Computed values

Cr substituting for Nb in NbAs2 (niobium diarsenide) in C2/m, #12 (6.25% Cr-doped) was studied in TM, where its total magnetization of the cell equals 1.001 μ_B and its maximum site-projected spin moment equals 1.701 μ_B.
The (010) face of Cu2SnS3 (dicopper tin trisulfide) in Fdd2, #43 (11.4 Å slab) was studied in r2SCAN, where its conduction band minimum below the vacuum level equals 4.7 eV.
Cl substituting for O (site 2 of 3) in BaCaHf2O6 in Imm2 (1 in 18) was studied in HSE06, where its calculated largest E_g near the Fermi energy equals 5.385 eV and its calculated energy gap between occupied and unoccupied states equals 0.000 eV.
Within r2SCAN, a neutral Ti vacancy (site 1 of 2) in HfZr2Ti2N5 in I4mm (50-atom cell) is found to have a mean radial displacement of the defect's first coordination shell (positive outward) of 0.130 angstrom and a maximum host-atom displacement of 0.147 angstrom.
Co3Ga2 in P4/mmm, #123 was studied in r2SCAN (remark: doubtful), where its total magnetic moment per atom equals 0.6 μ_B/atom.
An ultrathin sheet of ordered Zr0.75Ti0.25S2 in R-3m, #166 (3 ML) was studied in r2SCAN+D3(BJ), where its cleaving energy equals 0.3 J m⁻².
A neutral missing As atom (site 3 of 4) in ordered Ga0.875Al0.125P0.5As0.5 in R3m, #160 (48-atom supercell) was studied in MS0 (remark: doubtful), where its calculated largest E_g near the Fermi energy equals 0.399 eV.
Within r2SCAN, the (100) face of RbSnCl3 (rubidium tin trichloride) in P2_1/m, #11 (5.5 Å slab) is found to have an ionisation energy of 6.8 eV.
Within r2SCAN+D3(BJ)-ATM, pyrite-type rhodium dioxide (111) (8.3 Å slab) is found to have an average DOS within approximately ±0.2 eV of the Fermi level of 0.760 states/eV per atom.
Within r2SCAN, EuAl2Ge2 in P-3m1, #164 is found to have a total magnetic moment per atom of 1.4 μ_B/atom. In experiments on EuAl2Ge2 (P-3m1), the saturation moment per atom is 1.4 μB (trigonal CaAl2Si2-type, single crystal, 2 K, isothermal magnetization).
MoSSe in Pnnm was studied in r2SCAN+D3(BJ)-ATM, where its calculated largest E_g near the Fermi energy equals 1.016 eV and its calculated energy gap between occupied and unoccupied states equals 1.016 eV. Experimentally, MoSSe (P3m1) has an optical gap of 1.68 eV (film, 1 layer, photoluminescence).
Within HSE06, a neutral Cu interstitial in Ga3Al3P4As2 in P-4m2 (24-atom cell, from the pure elements) (remark: doubtful: it includes the strain energy of another functional's geometry) is found to have a formation energy of 2.1 eV.
YHOSe (010) in P2_1/m, #11 (5.9 Å slab) was studied in MACE-MPA-0 (machine-learned potential), where its specific surface energy equals 0.7 J m⁻².
Au substituting for Mg in Rb3MgH5 in I4/mcm, #140 (sublattice concentration 1/4) was studied in PBEsol, where its total magnetization of the cell equals 1 μ_B and its maximum site-projected spin moment equals 0.093 μ_B.
Within r2SCAN, V substituting for Hf in HfO2 in P42/nmc (25% V) is found to have a total magnetization of the cell of 1 μ_B and a maximum site-projected spin moment of 0.812 μ_B.
Within LDA, Pt3Pd7 (100) in C2/m, #12 (13.7 Å slab) is found to have a workfunction of 5.2 eV.